{"compound": "Hf2Ta2C3", "space_group": "C2/m", "method": "hybrid DFT (HSE06)", "remark": "doubtful: it includes the strain energy of another functional's geometry", "E_form [eV per atom]": -0.91}
{"compound": "WIr", "system": "thin film exposing the (110) face, ~8 Å slab cut parallel to {100} of the cubic parent structure, with Ni occupying the outermost Ir sites", "method": "DFT-LDA", "electronic DOS in a window of about ±0.2 eV centered on the Fermi energy [states/eV per atom]": 0.750}
{"compound": "Ti6CSb2", "space_group": "P-62m", "system": "neutral Sb_{i} center, 27-atom cell, μi = μi(pure element)", "method": "DFT (PBEsol)", "formation energy [eV]": 1.29}
{"compound": "L21 MnRu2Sb", "system": "Co_{Mn} center, sublattice concentration 1/8", "method": "DFT-LDA", "substitution energy E_sub [eV]": 0.43}
{"compound": "W2MoGe3Si3 (1 1 0)", "space_group": "I4mm", "system": "slab thickness = 6.9 Å", "method": "DFT (PBEsol)", "average nearest-neighbor distance [angstrom]": 2.536, "slab thickness between the outermost nuclei [angstrom]": 5.072, "minimum distance between any two atoms [angstrom]": 2.476}
{"compound": "NiTa2O6", "space_group": "P42/mnm", "method": "MS0", "largest atomic spin magnetic moment [μ_B]": 1.704, "observed": "ordered moment 1.6 μB (for Ni, 1.5 K, neutron powder diffraction)"}
{"compound": "RuNiCu (0 1 0)", "space_group": "Imm2", "system": "slab thickness = 9.0 Å", "method": "optB86b-vdW", "magnetization M [Bohr magnetons per atom]": 0.29}
{"compound": "Sr2ScRuO6", "space_group": "C2/m", "method": "PBEsol+DMFT", "remark": "not the ground state", "max. long-lived d moment (PM state) [μ_B]": 2.344, "largest instantaneous d-shell moment m_inst [μ_B]": 2.661}
{"compound": "Nb2SSe3", "space_group": "P-6m2", "system": "neutral Vac_{Se} center (site 3 of 3), periodic cell with 36 atoms", "method": "MVS", "electronic DOS in a window of about ±0.4 eV centered on the Fermi energy [states/eV per atom]": 0.675}
{"compound": "wurtzite indium antimonide", "system": "Pd_{In} center, 5.56% Pd doping", "method": "DFT (r2SCAN)", "cell parameter a [angstrom]": 4.582, "c-axis length [angstrom]": 7.621, "doped-site bond distance d_avg, averaged over the 4 nearest neighbours [angstrom]": 2.608, "relative change in mean atomic volume [%]": -1.701}
{"compound": "Zr2N (1 0 1)", "space_group": "I41/amd", "system": "slab thickness = 8.1 Å", "method": "hybrid DFT (HSE06)", "vacuum work function [eV]": 2.96}
{"compound": "RbMoPO5Cl (1 0 0)", "space_group": "P4/nmm", "system": "slab thickness = 12.9 Å", "method": "DFT (r2SCAN)", "EA [eV]": 4.47}